## ordered InAs0.8Sb0.2 in I-4, tetragonal
WC results
atomic volume: 29.9 Å3/atom

## lonsdaleite Ge, (11-20)-plane biaxial strain: +2.4%, cell clamped out of plane
vdW-DF3-opt2 results
remark: without LO-TO splitting
top zone-centre optical mode: 266 cm⁻¹
experiment: unstrained Ge (4-layer polytype, P63/mmc): highest zone-centre phonon 299 cm⁻¹ (powder, Raman)

## B1 ZnO
r2SCAN+D3(BJ) results
atomic volume: 9.6 Å3/atom
experiment: ZnO (P63mc): volume 11.90 Å³/atom (293 K, diffraction)

## Al1 Ti1 in Pnma, orthorhombic
AM05 results
remark: doubtful: it includes the strain energy of another functional's geometry
E_f: -0.39 eV atom⁻¹
experiment: Al1 Ti1 (P4/mmm): formation enthalpy -75 kJ/mol (298 K)

## Cs2Li2OIBr in I4mm
r2SCAN+D3(BJ)-ATM results
E_f: -1.61 eV atom⁻¹

## A15 Zr3Au in Pm-3n
PBEsol results
E_f: -0.40 eV atom⁻¹

## ordered Ga0.625Al0.375P in R3m, rhombohedral
PET-OMAD-S (machine-learned potential) results
G_H: 44.05 GPa
modulus of elasticity (Hill average): 111.7 GPa
elastic stiffness constant C11: 147.2 GPa
elastic stiffness constant C12: 50.54 GPa
elastic stiffness constant C13: 41.75 GPa
elastic stiffness constant C33: 157.2 GPa

## Au1 Cd1 Cu1 Ge1 S3 Te1 in P1, triclinic, at p = 2 GPa
HSE06 results
(V − V_0)/V_0: -3.525 %